ZrSe (Cmcm) | PET-OMAD-S (machine-learned potential) | ΔEf -1.40 eV atom⁻¹
InZr3 (#223) | LDA (remark: doubtful: it includes the strain energy of another functional's geometry) | ΔEf -0.28 eV atom⁻¹
PbBa8GeP2 (#123), 2:2 superlattice | r²SCAN+SOC (remark: doubtful: it includes the strain energy of another functional's geometry) | ΔEf -0.84 eV atom⁻¹
MnMoTaGe (#216) | PET-OMat-S (machine-learned potential) | ΔEf -0.04 eV atom⁻¹
CaSn2S3 (P-3m1) | PBEsol | ΔEf -1.02 eV atom⁻¹
GaPd2Sr (#59) | PBEsol | ΔEf -0.69 eV atom⁻¹
NiCoMn2 (#65) | r²SCAN-L (remark: doubtful: it includes the strain energy of another functional's geometry) | ΔEf 0.09 eV atom⁻¹
Mo2CaSrO8 (#82), 1:1 superlattice | MS-PBEl (remark: doubtful: it includes the strain energy of another functional's geometry) | ΔEf -2.50 eV atom⁻¹
Mn2Cu5Ni5 (Pmm2), 1 + 1 superlattice | LDA (remark: not the ground state; doubtful: it includes the strain energy of another functional's geometry) | ΔEf 0.14 eV atom⁻¹
BiZn2CdSb (#164), 2:2 superlattice | SevenNet-0 (machine-learned potential) | ΔEf 0.03 eV atom⁻¹
AlB2-type NbB2 (P6/mmm) | rVV10 (remark: doubtful: it includes the strain energy of another functional's geometry) | ΔEf -0.65 eV atom⁻¹ [lab value: formation enthalpy = -251 kJ/mol]
HgMg2As2 (#156) | PET-OMat-S (machine-learned potential) | ΔEf -0.30 eV atom⁻¹
AgCd5 (P4/mmm) | PBEsol | ΔEf 0.00 eV atom⁻¹
Ni2PtCoIr4 (#115), 1:1 superlattice | AM05 (remark: doubtful: it includes the strain energy of another functional's geometry) | ΔEf 0.01 eV atom⁻¹
delafossite CuAlO2 (R-3m) | r2SCAN | ΔEf -2.34 eV atom⁻¹
Ca2Pb4Te3Se3 (Pmmm), 1 + 1 superlattice | HSE06 | ΔEf -0.98 eV atom⁻¹
η-Sn4Au (#68) | vdW-DF-cx (remark: doubtful: it includes the strain energy of another functional's geometry) | ΔEf -0.09 eV atom⁻¹ [lab value: Sn4Au (Aea2): formation enthalpy = -39.5 kJ/mol (by solution calorimetry)]
AlAu2 (#62) | PBEsol | ΔEf -0.37 eV atom⁻¹ [lab value: AlAu2 (phase not stated): formation enthalpy = -25 kcal/mol (298 K)]
Ir2TeSeF2 (#156), 1:1 superlattice | LDA (remark: doubtful: it includes the strain energy of another functional's geometry) | ΔEf -0.64 eV atom⁻¹
Mn2B (I4/mcm) | r2SCAN (remark: doubtful: it includes the strain energy of another functional's geometry) | ΔEf -0.13 eV atom⁻¹ [lab value: formation enthalpy = -91.6 kJ/mol (tetragonal, 298 K)]
Ga3Al3N3P2As (#1), 2:2 superlattice | PBEsol | ΔEf -0.53 eV atom⁻¹
Ru2Pt5Pd5 (#47), 1:1 superlattice | GAM | ΔEf 0.09 eV atom⁻¹
Pd2CaSiP (#107) | BLYP (remark: doubtful: it includes the strain energy of another functional's geometry) | ΔEf -0.77 eV atom⁻¹
Y2SrH8 (#123) | LDA (remark: doubtful: it includes the strain energy of another functional's geometry) | ΔEf -0.49 eV atom⁻¹
LiCo2Ge (#225) | RPA@PBEsol (remark: doubtful: it includes the strain energy of another functional's geometry) | ΔEf -0.16 eV atom⁻¹
Ir3Nb (#194) | r2SCAN | ΔEf -0.69 eV atom⁻¹
RuN2 (#58) | HSE06 | ΔEf 0.35 eV atom⁻¹
Ca2Pd2Al2SiGe (Pm), 2 + 2 superlattice | PBEsol | ΔEf -0.62 eV atom⁻¹
Hf4C2TeSe (#160), 1:1 superlattice | PBEsol | ΔEf -1.07 eV atom⁻¹
SnThS3 (#11) | TPSS (remark: doubtful: it includes the strain energy of another functional's geometry) | ΔEf -1.41 eV atom⁻¹
YTaS4 (P2/m) | vdW-DF-cx (remark: doubtful: it includes the strain energy of another functional's geometry) | ΔEf -1.59 eV atom⁻¹
AlZr3C (#221) | HSE06 (remark: doubtful: it includes the strain energy of another functional's geometry) | ΔEf -0.64 eV atom⁻¹